{"formula": "Na3VB6O13", "sg": "P212121", "experiment": "volume = 10.77 Å³/atom (273 K, diffraction)", "xc": "r²SCANh", "average volume per atom [Å³ per atom]": 10.5}